Relaxed structures from a DFT study of interstitial Ru in ZnS (F-43m)

They can include metastable forms and reference structures, such as a clean host or a free molecule. Learned potentials proposed many of the starting structures, and made any amorphous part.

A periodic cell (RuS27Zn27, net moment 2 μB), relaxed in HSE06:
55
Lattice="-8.0852 0 8.0852 0 8.0852 8.0852 -8.0852 8.0852 0" pbc="T T T"
Zn -0.002 0.003 0.002
Zn -5.394 2.697 2.696
Zn -2.695 5.393 2.697
Zn -10.778 8.084 2.695
Zn -5.392 8.09 2.697
Zn -8.08 10.778 2.699
S -4.041 4.035 4.044
S -6.736 6.728 4.042
S -9.436 9.431 4.043
Zn -5.39 5.39 5.39
Zn -13.477 8.083 5.395
Zn -8.084 8.086 5.356
Zn -2.695 8.089 5.393
Zn -10.779 10.782 5.394
Zn -8.081 13.476 5.396
Zn -10.687 5.497 5.487
Zn -5.488 10.689 5.486
S -6.732 4.031 6.736
S -4.039 6.727 6.738
S -12.13 9.43 6.738
S -9.431 12.123 6.741
S -9.382 6.774 6.788
S -6.776 9.381 6.783
Zn -8.086 5.345 8.089
Zn -10.817 8.084 8.088
Zn -5.351 8.086 8.088
Zn -13.474 10.78 8.092
Zn -8.085 10.81 8.088
Zn -10.776 13.475 8.091
S -9.438 4.028 9.442
S -12.132 6.73 9.438
S -6.784 6.775 9.386
S -14.823 9.426 9.433
S -9.392 9.38 9.396
S -4.038 9.433 9.44
S -12.126 12.127 9.41
S -6.736 12.124 9.434
S -9.43 14.819 9.434
Zn -5.486 5.492 10.687
Zn -10.685 10.691 10.685
Zn -8.085 8.085 10.819
Zn -8.09 13.475 10.779
S -9.434 6.729 12.135
S -12.127 9.403 12.13
S -6.734 9.429 12.135
S -14.848 12.126 12.132
Ru -12.128 12.145 12.13
S -9.409 12.128 12.129
S -12.127 14.848 12.129
Zn -8.091 10.781 13.474
S -9.431 9.428 14.824
S -12.13 12.126 14.85
S -14.825 14.821 14.828
Zn -10.782 10.779 16.166
Zn -13.479 13.477 16.166

A periodic cell (RuS27Zn27, charge -1, net moment 1 μB), relaxed in HSE06:
55
Lattice="-8.0852 0 8.0852 0 8.0852 8.0852 -8.0852 8.0852 0" pbc="T T T"
Zn -2.616 0.028 2.617
Zn -5.364 8.012 2.658
S -3.998 4.002 4.004
S -6.721 6.659 3.999
S -9.368 9.407 4.011
Zn -10.608 5.441 5.316
Zn -8.058 8.013 5.341
Zn -5.353 0.033 5.353
Zn -5.355 5.349 5.359
Zn -2.658 8.015 5.365
Zn -10.734 10.757 5.364
Zn -5.497 10.507 5.484
S -6.706 4.005 6.712
S -3.996 6.663 6.727
S -9.384 6.757 6.741
S -12.076 9.41 6.715
S -9.369 12.076 6.709
S -6.811 9.29 6.812
Zn -10.68 2.63 8.053
Zn -13.445 5.37 8.082
Zn -8.047 5.379 8.054
Zn -5.336 8.02 8.061
Zn -10.698 8.131 8.13
Zn -8.145 10.685 8.147
Zn -13.42 10.761 8.055
Zn -10.71 13.41 8.055
S -9.392 4.014 9.398
S -12.088 6.721 9.409
S -6.732 6.759 9.39
S -14.765 9.375 9.383
S -4.002 9.414 9.372
S -12.067 12.09 9.367
S -6.706 12.075 9.374
S -9.381 14.792 9.384
S -9.51 9.489 9.512
Zn -5.31 5.434 10.608
Zn -10.74 5.38 10.745
Zn -8.126 8.132 10.699
Zn -16.139 10.707 10.683
Zn -5.361 10.758 10.738
Zn -8.054 13.41 10.712
Zn -11.609 11.452 11.61
S -14.985 12.265 11.884
S -9.405 6.725 12.092
S -6.714 9.414 12.081
S -9.366 12.097 12.074
S -12.067 14.932 12.067
S -12.176 9.255 12.175
Ru -13.126 12.788 13.129
Zn -8.08 5.369 13.444
Zn -8.055 10.766 13.422
S -9.381 9.378 14.767
S -14.776 14.803 14.778
S -11.888 12.265 14.985
Zn -16.122 16.14 16.121

A periodic cell (RuS27Zn27, charge -2), relaxed in HSE06 with forces of up to 0.24 eV/Å left:
55
Lattice="-8.0852 0 8.0852 0 8.0852 8.0852 -8.0852 8.0852 0" pbc="T T T"
Zn -2.582 0.055 2.592
S -3.995 3.995 4.004
S -6.715 6.657 3.997
S -9.345 9.413 4.009
Zn -5.347 0.007 5.342
Zn -10.697 5.459 5.262
Zn -8.071 7.991 5.348
Zn -5.354 5.346 5.364
Zn -10.729 10.742 5.364
Zn -5.531 10.577 5.519
S -6.709 3.994 6.712
S -9.403 6.721 6.725
S -3.989 6.665 6.722
S -12.076 9.401 6.716
S -9.374 12.064 6.72
S -6.81 9.258 6.811
Zn -8.058 5.368 8.069
Zn -5.338 8.006 8.075
Zn -10.691 8.106 8.121
Zn -8.139 10.66 8.14
Zn -13.404 10.77 8.062
Zn -10.717 13.402 8.058
Zn -5.372 13.439 8.071
S -9.385 3.977 9.396
S -12.091 6.709 9.409
S -6.715 6.732 9.406
S -14.76 9.377 9.382
S -3.992 9.418 9.356
S -12.053 12.085 9.368
S -6.719 12.064 9.383
S -9.367 14.794 9.369
S -9.505 9.471 9.507
Zn -10.719 5.364 10.727
Zn -5.255 5.455 10.685
Zn -13.432 8.014 10.745
Zn -8.118 8.107 10.692
Zn -16.083 10.725 10.726
Zn -5.357 10.745 10.733
Zn -8.061 13.403 10.721
Zn -11.674 11.474 11.668
S -15.009 12.331 11.866
S -12.04 15.02 12.029
S -9.404 6.714 12.098
S -6.714 9.407 12.076
S -9.372 12.092 12.06
S -12.201 9.245 12.199
Ru -13.146 12.829 13.136
Zn -10.743 8.022 13.433
Zn -8.065 10.773 13.403
Zn -16.149 13.439 13.457
S -9.382 9.384 14.767
S -14.77 14.803 14.776
S -11.892 12.309 15
Zn -10.717 10.739 16.091
Zn -16.11 16.148 16.109

A periodic cell (RuS27Zn27, charge +4), relaxed in HSE06:
55
Lattice="-8.0852 0 8.0852 0 8.0852 8.0852 -8.0852 8.0852 0" pbc="T T T"
Zn -0.15 0.15 0.133
Zn -2.484 2.473 0.214
Zn -5.376 5.381 0.248
Zn -0.153 2.578 2.549
Zn -2.567 0.149 2.55
Zn -5.376 2.736 2.737
Zn -8.042 5.378 2.743
Zn -2.744 5.372 2.736
Zn -5.389 8.045 2.74
S -4.031 4.021 4.078
S -6.721 6.714 4.064
S -9.418 9.42 4.085
Zn -5.365 0.374 5.415
Zn -8.048 2.736 5.407
Zn -2.701 2.707 5.406
Zn -10.535 5.382 5.408
Zn -5.383 5.377 5.402
Zn -0.357 5.385 5.424
Zn -8.043 8.045 5.398
Zn -2.743 8.038 5.401
Zn -5.38 10.536 5.404
S -6.707 4.021 6.753
S -4.031 6.695 6.752
S -9.392 6.752 6.778
S -12.052 9.442 6.819
S -6.75 9.388 6.774
S -9.438 12.057 6.809
Zn -8.048 5.373 8.041
Zn -5.38 8.038 8.041
Zn -5.381 2.706 8.084
Zn -2.706 5.374 8.08
Zn -10.731 8.059 8.139
Zn -8.05 10.738 8.132
S -9.451 4.088 9.418
S -6.774 6.759 9.409
S -4.095 9.431 9.421
S -12.062 12.056 9.432
S -9.422 14.774 9.448
S -12.093 6.752 9.478
S -14.788 9.421 9.452
S -9.418 9.423 9.451
S -6.747 12.089 9.476
Zn -5.373 5.373 10.429
Zn -8.098 8.095 10.77
Zn -10.738 10.738 10.818
S -9.46 6.759 12.094
S -12.097 9.387 12.117
S -6.769 9.451 12.099
S -9.395 12.089 12.122
S -14.77 12.084 12.184
S -12.075 14.783 12.171
Ru -13.767 13.781 13.186
S -12.466 12.46 14.488
S -9.448 9.431 14.772
S -14.786 14.782 14.878

A periodic cell (RuS27Zn27), relaxed in HSE06:
55
Lattice="-8.0852 0 8.0852 0 8.0852 8.0852 -8.0852 8.0852 0" pbc="T T T"
Zn -0.002 0.002 0.003
Zn -2.609 0.281 2.611
Zn -5.469 7.822 2.618
Zn -5.419 2.754 2.67
S -4.043 4.04 4.046
S -6.834 6.599 4.05
S -9.332 9.566 4.052
Zn -10.874 5.795 5.308
Zn -8.091 8.081 5.345
Zn -5.328 10.384 5.328
Zn -2.671 2.751 5.418
Zn -5.42 5.342 5.422
Zn -5.478 0.276 5.474
Zn -2.614 7.823 5.474
S -6.77 3.992 6.775
S -4.046 6.598 6.838
S -9.42 6.783 6.754
S -6.76 9.361 6.763
S -12.125 9.563 6.837
S -9.395 12.161 6.772
Zn -8.085 5.387 8.086
Zn -10.831 8.08 8.08
Zn -5.341 8.082 8.092
Zn -8.086 10.78 8.089
Zn -13.478 10.858 8.242
Zn -10.77 13.399 8.236
S -12.122 6.599 9.339
S -4.049 9.568 9.337
S -9.396 3.994 9.403
S -6.749 6.785 9.421
S -9.41 9.355 9.413
S -6.772 12.166 9.399
S -14.792 9.366 9.463
S -9.463 14.875 9.464
S -12.113 12.119 9.66
Zn -10.751 5.341 10.753
Zn -8.078 8.08 10.832
Zn -10.84 10.385 10.848
Zn -16.015 10.856 10.778
Zn -8.238 13.402 10.776
Zn -5.304 5.78 10.863
S -9.335 6.598 12.126
S -12.126 8.921 12.131
S -6.836 9.567 12.125
S -14.598 12.115 12.146
Ru -12.125 12.121 12.134
S -9.658 12.119 12.118
S -12.133 15.355 12.122
Zn -8.241 10.86 13.481
Zn -16.018 13.403 13.485
S -12.14 12.118 14.603
S -9.46 9.369 14.798
S -14.795 14.878 14.799
Zn -10.776 10.86 16.019
Zn -13.482 13.403 16.02

A periodic cell (RuS27Zn27, charge +3, net moment 1 μB), relaxed in DD-RSH-CAM:
55
Lattice="-8.0852 0 8.0852 0 8.0852 8.0852 -8.0852 8.0852 0" pbc="T T T"
Zn -5.388 2.695 2.699
Zn -0.019 2.654 2.659
Zn -2.718 5.37 2.699
Zn -5.437 8.085 2.652
S -4.054 4.029 4.034
S -6.734 6.717 4.03
S -9.452 9.422 4.038
Zn -8.107 8.057 5.312
Zn -2.72 2.697 5.367
Zn -5.387 5.37 5.37
Zn -0.025 5.411 5.419
Zn -10.608 5.562 5.556
Zn -5.635 10.604 5.61
S -6.735 4.022 6.716
S -4.043 6.718 6.714
S -12.136 9.423 6.721
S -9.448 12.103 6.725
S -9.345 6.797 6.832
S -6.85 9.284 6.835
Zn -5.43 2.654 8.069
Zn -8.096 5.288 8.077
Zn -2.668 5.413 8.063
Zn -10.865 8.058 8.068
Zn -5.326 8.057 8.086
Zn -0.011 8.073 8.077
Zn -2.678 10.742 8.078
Zn -8.097 10.812 8.077
Zn -5.442 13.501 8.09
S -6.847 6.799 9.324
S -9.342 9.285 9.323
S -9.456 4.022 9.437
S -12.146 6.716 9.439
S -14.842 9.421 9.416
S -4.054 9.425 9.431
S -6.743 12.104 9.428
S -9.441 14.81 9.422
S -12.125 12.095 9.579
Zn -10.557 10.61 10.543
Zn -5.58 5.56 10.596
Zn -2.671 8.09 10.735
Zn -8.08 13.5 10.732
Zn -8.086 8.057 10.843
S -9.457 6.717 12.127
S -6.74 9.423 12.116
S -12.141 9.619 12.117
S -14.682 12.094 12.133
Ru -12.138 12.083 12.122
S -9.59 12.1 12.107
S -12.138 14.645 12.121
Zn -10.758 8.091 13.497
Zn -5.438 8.089 13.502
Zn -8.09 10.74 13.494
S -12.154 12.099 14.659
S -9.433 9.419 14.823
S -14.837 14.811 14.815

A periodic cell (RuS27Zn27, charge +2), relaxed in DD-RSH-CAM:
55
Lattice="-8.0852 0 8.0852 0 8.0852 8.0852 -8.0852 8.0852 0" pbc="T T T"
Zn -2.714 5.372 2.693
Zn -5.415 8.089 2.673
Zn -8.08 10.754 2.677
S -4.054 4.026 4.034
S -6.742 6.712 4.025
S -9.449 9.421 4.031
Zn -8.098 8.065 5.32
Zn -2.714 2.69 5.373
Zn -5.395 5.372 5.374
Zn -8.087 13.48 5.403
Zn -10.629 5.542 5.544
Zn -5.574 10.602 5.553
S -6.738 4.014 6.719
S -4.044 6.712 6.722
S -12.142 9.421 6.723
S -9.449 12.111 6.724
S -9.354 6.793 6.82
S -6.829 9.319 6.814
Zn -8.095 5.298 8.077
Zn -10.854 8.065 8.074
Zn -5.337 8.065 8.079
Zn -0.012 8.078 8.075
Zn -13.497 10.754 8.091
Zn -8.096 10.816 8.076
Zn -2.696 10.756 8.06
Zn -10.769 13.481 8.085
Zn -5.423 13.48 8.067
S -6.836 6.793 9.336
S -9.36 9.319 9.342
S -9.452 4.014 9.435
S -12.148 6.712 9.432
S -14.836 9.415 9.422
S -4.048 9.421 9.43
S -6.743 12.112 9.43
S -9.44 14.814 9.421
S -12.125 12.109 9.552
Zn -5.56 5.545 10.612
Zn -10.62 10.601 10.599
Zn -8.107 13.48 10.749
Zn -8.093 8.066 10.833
Zn -2.69 8.065 10.755
Zn -5.394 10.774 10.779
S -9.45 6.712 12.128
S -6.743 9.421 12.124
S -12.139 9.547 12.119
S -14.705 12.11 12.132
Ru -12.139 12.111 12.119
S -9.573 12.11 12.107
S -12.136 14.677 12.122
Zn -10.778 8.089 13.478
Zn -5.418 8.065 13.483
Zn -8.113 10.755 13.476
S -12.151 12.11 14.686
S -9.443 9.416 14.816
S -14.837 14.814 14.818

A periodic cell (RuS27Zn27, charge +1, net moment 1 μB), relaxed in DD-RSH-CAM:
55
Lattice="-8.0852 0 8.0852 0 8.0852 8.0852 -8.0852 8.0852 0" pbc="T T T"
Zn -2.672 2.648 0.114
Zn -5.431 5.404 0.108
Zn -2.694 5.39 2.72
S -4.052 4.024 4.033
S -6.763 6.731 3.999
S -9.428 9.401 4.012
Zn -2.695 2.671 5.349
Zn -5.414 5.39 5.343
Zn -8.094 8.066 5.343
Zn -10.732 5.448 5.63
Zn -5.47 10.707 5.643
S -6.787 4.028 6.656
S -4.059 6.754 6.663
S -12.133 9.375 6.665
S -9.406 12.1 6.669
S -9.38 6.769 6.802
S -6.801 9.348 6.799
Zn -5.435 2.649 7.955
Zn -2.676 5.406 7.959
Zn -8.096 5.309 8.077
Zn -10.845 8.066 8.073
Zn -5.345 8.066 8.08
Zn -0.012 8.078 8.075
Zn -8.096 10.809 8.076
S -12.146 12.112 9.261
S -6.81 6.77 9.352
S -9.389 9.35 9.356
S -14.818 9.432 9.39
S -9.46 14.795 9.384
S -9.403 4.026 9.499
S -12.134 6.756 9.489
S -4.057 9.374 9.492
S -6.787 12.101 9.486
Zn -5.461 5.448 10.525
Zn -10.726 10.706 10.508
Zn -13.494 8.148 10.791
Zn -8.098 8.066 10.809
Zn -16.102 10.757 10.8
Zn -5.413 10.755 10.803
Zn -8.171 13.473 10.781
Zn -10.775 16.087 10.792
S -6.763 9.4 12.142
S -12.138 9.567 12.12
S -14.686 12.11 12.135
Ru -12.14 12.117 12.118
S -9.593 12.108 12.107
S -12.138 14.664 12.122
S -9.428 6.731 12.153
Zn -10.784 8.146 13.446
Zn -8.174 10.757 13.438
Zn -13.502 16.089 13.448
Zn -16.11 13.476 13.459
S -9.461 9.434 14.846
S -14.815 14.794 14.856
S -12.13 12.109 14.976

A periodic cell (RuS27Zn27, net moment 2 μB), relaxed in DD-RSH-CAM:
55
Lattice="-8.0852 0 8.0852 0 8.0852 8.0852 -8.0852 8.0852 0" pbc="T T T"
Zn -0.002 0.002 0.002
Zn -5.393 2.696 2.696
Zn -2.695 5.392 2.697
Zn -10.778 8.082 2.696
Zn -5.391 8.09 2.698
Zn -8.079 10.778 2.7
S -4.041 4.036 4.044
S -6.736 6.729 4.042
S -9.436 9.431 4.043
Zn -5.39 5.39 5.391
Zn -13.476 8.081 5.394
Zn -8.084 8.085 5.356
Zn -2.696 8.09 5.392
Zn -10.779 10.781 5.394
Zn -8.081 13.475 5.396
Zn -10.688 5.494 5.486
Zn -5.486 10.69 5.485
S -6.732 4.031 6.735
S -4.039 6.728 6.737
S -12.13 9.431 6.738
S -9.432 12.123 6.74
S -9.381 6.777 6.79
S -6.778 9.38 6.784
Zn -8.086 5.344 8.089
Zn -10.817 8.083 8.088
Zn -5.351 8.085 8.088
Zn -13.473 10.78 8.093
Zn -8.085 10.808 8.088
Zn -10.777 13.474 8.092
S -9.438 4.029 9.442
S -12.132 6.73 9.439
S -6.786 6.778 9.384
S -14.823 9.427 9.433
S -9.391 9.379 9.394
S -4.039 9.433 9.44
S -12.127 12.128 9.415
S -6.736 12.125 9.435
S -9.431 14.82 9.434
Zn -5.485 5.49 10.688
Zn -10.687 10.691 10.687
Zn -8.085 8.084 10.819
Zn -8.09 13.474 10.78
S -9.435 6.73 12.135
S -12.127 9.41 12.13
S -6.734 9.43 12.135
S -14.843 12.127 12.131
Ru -12.128 12.142 12.13
S -9.414 12.129 12.13
S -12.128 14.843 12.129
Zn -8.091 10.781 13.474
S -9.431 9.429 14.824
S -12.129 12.127 14.844
S -14.825 14.822 14.827
Zn -10.783 10.78 16.165
Zn -13.478 13.476 16.166

A periodic cell (RuS27Zn27, charge -1, net moment 1 μB), relaxed in DD-RSH-CAM:
55
Lattice="-8.0852 0 8.0852 0 8.0852 8.0852 -8.0852 8.0852 0" pbc="T T T"
Zn -2.615 0.029 2.616
Zn -5.364 8.007 2.655
S -3.999 4.003 4.004
S -6.722 6.657 3.998
S -9.368 9.406 4.013
Zn -5.349 0.026 5.349
Zn -10.603 5.445 5.321
Zn -8.053 8.014 5.342
Zn -5.354 5.347 5.359
Zn -2.656 8.011 5.365
Zn -10.733 10.756 5.364
Zn -5.498 10.531 5.484
S -6.707 4.005 6.713
S -3.996 6.66 6.728
S -12.076 9.41 6.712
S -9.364 12.077 6.706
S -9.383 6.77 6.752
S -6.816 9.302 6.818
Zn -10.674 2.622 8.056
Zn -8.047 5.378 8.055
Zn -5.337 8.022 8.057
Zn -10.7 8.141 8.141
Zn -13.418 10.76 8.056
Zn -10.706 13.407 8.056
Zn -8.158 10.684 8.16
S -9.391 4.015 9.397
S -12.089 6.715 9.404
S -6.742 6.772 9.389
S -14.763 9.371 9.379
S -4.004 9.414 9.371
S -12.064 12.087 9.371
S -6.702 12.076 9.369
S -9.38 14.794 9.383
S -9.54 9.516 9.543
Zn -5.315 5.438 10.603
Zn -10.74 5.377 10.745
Zn -8.137 8.141 10.701
Zn -16.143 10.699 10.677
Zn -5.36 10.757 10.737
Zn -8.054 13.407 10.708
Zn -11.616 11.455 11.618
S -14.969 12.245 11.872
S -9.4 6.719 12.093
S -6.711 9.414 12.081
S -9.371 12.094 12.071
S -12.061 14.925 12.06
S -12.184 9.256 12.182
Ru -13.138 12.812 13.141
Zn -8.055 10.764 13.421
Zn -16.151 13.444 13.435
S -9.377 9.374 14.764
S -14.773 14.801 14.774
S -11.877 12.245 14.968
Zn -16.119 16.135 16.118
Zn -13.436 13.445 16.153

A periodic cell (RuS27Zn27, charge -2), relaxed in DD-RSH-CAM:
55
Lattice="-8.0852 0 8.0852 0 8.0852 8.0852 -8.0852 8.0852 0" pbc="T T T"
Zn -2.576 0.066 2.584
Zn -5.351 8.009 2.663
S -3.995 3.995 4.003
S -6.724 6.648 3.994
S -9.343 9.414 4.015
Zn -10.696 5.461 5.279
Zn -5.354 5.344 5.361
Zn -8.06 7.998 5.351
Zn -2.663 8.016 5.353
Zn -10.728 10.741 5.364
Zn -5.527 10.61 5.512
S -6.707 4 6.713
S -9.395 6.737 6.733
S -3.99 6.653 6.73
S -12.08 9.399 6.711
S -9.364 12.066 6.712
S -6.813 9.28 6.815
Zn -8.059 5.367 8.069
Zn -5.338 8.013 8.066
Zn -10.696 8.112 8.127
Zn -13.403 10.768 8.062
Zn -10.71 13.395 8.063
Zn -8.152 10.659 8.155
S -9.386 3.978 9.397
S -12.091 6.707 9.411
S -6.723 6.747 9.395
S -14.752 9.369 9.378
S -3.999 9.426 9.353
S -12.058 12.087 9.377
S -6.709 12.065 9.371
S -9.364 14.793 9.369
S -9.532 9.483 9.534
Zn -10.719 5.361 10.729
Zn -5.269 5.46 10.684
Zn -8.124 8.112 10.697
Zn -16.089 10.714 10.713
Zn -5.359 10.744 10.735
Zn -8.062 13.392 10.716
Zn -11.688 11.48 11.681
S -14.997 12.302 11.856
S -12.023 15.01 12.015
S -9.406 6.714 12.1
S -6.711 9.404 12.084
S -9.383 12.094 12.065
S -12.207 9.248 12.205
Ru -13.154 12.86 13.144
Zn -8.063 10.776 13.404
Zn -16.138 13.432 13.443
Zn -13.426 16.16 13.423
S -9.375 9.377 14.754
S -14.774 14.802 14.778
S -11.883 12.28 14.988
Zn -10.703 10.727 16.093
Zn -13.443 13.433 16.144
Zn -16.111 16.148 16.109

A periodic cell (RuS27Zn27, charge +4), relaxed in DD-RSH-CAM with forces of up to 0.13 eV/Å left:
55
Lattice="-8.0852 0 8.0852 0 8.0852 8.0852 -8.0852 8.0852 0" pbc="T T T"
Zn -0.151 0.151 0.125
Zn -2.509 2.498 0.189
Zn -5.374 5.38 0.254
Zn -2.575 0.15 2.55
Zn -0.152 2.588 2.55
Zn -5.378 2.736 2.737
Zn -8.044 5.381 2.741
Zn -2.745 5.373 2.736
Zn -5.393 8.046 2.739
S -4.029 4.02 4.08
S -6.72 6.713 4.066
S -9.421 9.424 4.083
Zn -5.363 0.377 5.418
Zn -8.048 2.735 5.405
Zn -10.53 5.38 5.41
Zn -5.382 5.374 5.403
Zn -0.36 5.383 5.425
Zn -8.044 8.046 5.394
Zn -2.745 8.037 5.399
Zn -5.379 10.531 5.405
Zn -10.784 10.79 5.411
S -6.706 4.02 6.755
S -4.029 6.694 6.754
S -9.392 6.758 6.776
S -12.047 9.441 6.825
S -6.755 9.389 6.773
S -9.435 12.052 6.814
Zn -8.049 5.374 8.039
Zn -5.382 8.037 8.039
Zn -10.728 8.057 8.142
Zn -8.05 10.735 8.135
Zn -13.462 10.789 8.086
Zn -10.79 13.453 8.082
S -9.457 4.095 9.412
S -6.776 6.761 9.408
S -4.102 9.437 9.416
S -12.058 12.052 9.435
S -9.424 14.776 9.445
S -12.094 6.758 9.478
S -14.79 9.425 9.45
S -9.416 9.422 9.453
S -6.751 12.09 9.476
Zn -5.371 5.371 10.426
Zn -8.098 8.094 10.77
Zn -10.736 10.734 10.819
S -9.461 6.761 12.092
S -12.098 9.389 12.113
S -6.771 9.451 12.097
S -9.395 12.09 12.118
S -14.772 12.102 12.184
S -12.092 14.782 12.17
Ru -13.733 13.748 13.22
S -12.441 12.436 14.513
S -9.454 9.436 14.765
S -14.785 14.782 14.861

A periodic cell (RuS27Zn27), relaxed in DD-RSH-CAM:
55
Lattice="-8.0852 0 8.0852 0 8.0852 8.0852 -8.0852 8.0852 0" pbc="T T T"
Zn 0.001 0.002 0.002
Zn -2.607 0.293 2.607
Zn -5.474 7.806 2.614
Zn -5.416 2.75 2.671
S -4.042 4.043 4.045
S -6.84 6.597 4.057
S -9.327 9.567 4.058
Zn -10.877 5.786 5.299
Zn -8.09 8.081 5.349
Zn -5.32 10.389 5.321
Zn -2.67 2.748 5.416
Zn -5.419 5.343 5.421
Zn -5.483 0.294 5.48
Zn -2.609 7.806 5.478
S -9.425 6.782 6.748
S -6.773 4.001 6.778
S -4.052 6.595 6.843
S -6.752 9.365 6.758
S -12.113 9.567 6.844
S -9.398 12.157 6.776
Zn -8.086 5.399 8.087
Zn -10.824 8.081 8.084
Zn -5.344 8.08 8.092
Zn -8.085 10.77 8.087
Zn -13.483 10.855 8.24
Zn -10.768 13.4 8.238
S -12.116 6.595 9.334
S -4.056 9.572 9.329
S -9.394 4.001 9.401
S -6.746 6.782 9.426
S -9.415 9.367 9.418
S -6.775 12.16 9.401
S -14.791 9.36 9.467
S -9.463 14.886 9.464
S -12.114 12.116 9.66
Zn -10.75 5.343 10.754
Zn -8.081 8.08 10.826
Zn -16.015 10.856 10.776
Zn -8.238 13.403 10.772
Zn -5.297 5.774 10.868
Zn -10.849 10.388 10.856
S -9.328 6.595 12.121
S -12.127 8.901 12.132
S -6.845 9.571 12.115
S -14.595 12.118 12.143
Ru -12.125 12.12 12.132
S -9.658 12.12 12.119
S -12.134 15.371 12.124
Zn -8.24 10.859 13.487
Zn -16.019 13.399 13.489
S -12.14 12.121 14.6
S -9.464 9.362 14.796
S -14.792 14.884 14.794
Zn -10.772 10.861 16.018
Zn -13.488 13.401 16.022
